Within DFT-HSE06, cubic antiperovskite Mg3NSb is found to have a calculated band gap of 1.4 eV. When Mg3NSb (Pm-3m) is measured, the smallest direct gap is 1.3 eV (film, 295 K, optical absorption onset).

Bi2O14SbSe2V (space group P-31c, trigonal) was studied in DFT-HSE06, where its calculated band gap equals 1.8 eV.

Within DFT-HSE06, CuEuGe24P5Si32Sn (space group P1, triclinic) is found to have a calculated band gap of 0.6 eV.

Within r²SCAN+rVV10, Cu2Nb2SSe3 (space group P21/c, monoclinic) is found to have a calculated band gap of 0.0 eV.

AsHg2K12Te5 (space group R-3m, rhombohedral) was studied in DFT-HSE06, where its calculated band gap equals 1.3 eV.

Within DFT-HSE06, CdPbS2 (space group R-3m, rhombohedral) is found to have a calculated band gap of 1.5 eV.

Within DFT-HSE06, La2O2Te (lanthanum oxytelluride) (space group I4/mmm, tetragonal) is found to have a calculated band gap of 2.8 eV.

Within DFT-HSE06, ZrGe8Si3Se24 (space group P1) is found to have a calculated band gap of 2.0 eV.

Within DFT-r2SCAN, Cs2HfO3 (space group Cmcm) is found to have a calculated band gap of 4.6 eV.

Within r²SCANh, KO40Pb7TcTi15 (space group Cm, monoclinic) is found to have a calculated band gap of 2.3 eV.

NaCuI2 (space group P3m1) was studied in DD-r²SCANH with spin-orbit coupling, where its calculated band gap equals 3.5 eV.

AgBa2O6Re (space group Fm-3m, cubic) was studied in DFT-HSE06, where its calculated band gap equals 2.2 eV.

Within r²SCAN+rVV10, FeLaMgO6Sr (space group P21/m, monoclinic) is found to have a calculated band gap of 1.2 eV.

GaInN2 (space group Pna21, orthorhombic) was studied in DFT-HSE06, where its calculated band gap equals 1.7 eV. Measurements on In0.5Ga0.5N (alloy, wurtzite, P63mc) find a band gap of 1.75 eV (film, 295 K, optical absorption).

Within DFT-r2SCAN, Ba3HfN6Ti2 (space group P4/nmm, tetragonal) is found to have a calculated band gap of 0.9 eV.

Within DFT-PBEsol, LaN4Y3 (space group P4/nmm, tetragonal) is found to have a calculated band gap of 0.0 eV.

Within DFT-HSE06, Bi2C2KNa2O13RbSi2 (space group P2, monoclinic) is found to have a calculated band gap of 4.9 eV.

LiCuP2N4 (space group I-4) was studied in DFT-HSE06, where its calculated band gap equals 3.2 eV.

Within DFT-r2SCAN, C4Mn8Sn (space group I4/m, tetragonal) is found to have a calculated band gap of 0.0 eV.

Mg3Zn11O14 (space group R3) was studied in DFT-HSE06, where its calculated band gap equals 3.4 eV.

LiO6SbSnZn (space group R3, rhombohedral) was studied in DD-r²SCANH with spin-orbit coupling, where its calculated band gap equals 4.6 eV.

K4PdS4Zn (space group Pccm, orthorhombic) was studied in DFT-HSE06, where its calculated band gap equals 2.3 eV.

Ga2O5Ti (space group P21/c, monoclinic) was studied in DFT-HSE06, where its calculated band gap equals 5.1 eV.

GaLiMgO5Zn2 (space group C2, monoclinic) was studied in DFT-HSE06, where its calculated band gap equals 3.9 eV.

CdBeS2 (space group P41212) was studied in DFT-HSE06, where its calculated band gap equals 3.6 eV.

Mo3S8 (space group P3m1, trigonal) was studied in r²SCAN+rVV10, where its calculated band gap equals 1.4 eV.

Within DFT-HSE06, Al2Mg3P4 (space group P-42m, tetragonal) is found to have a calculated band gap of 1.6 eV.

Within G0W0 with spin-orbit coupling, NbCl4 (space group I4/mmm) is found to have a calculated band gap of 1.9 eV.

CaZn3Al2Ta2O12 (space group Pn-3) was studied in DFT-HSE06, where its calculated band gap equals 5.6 eV.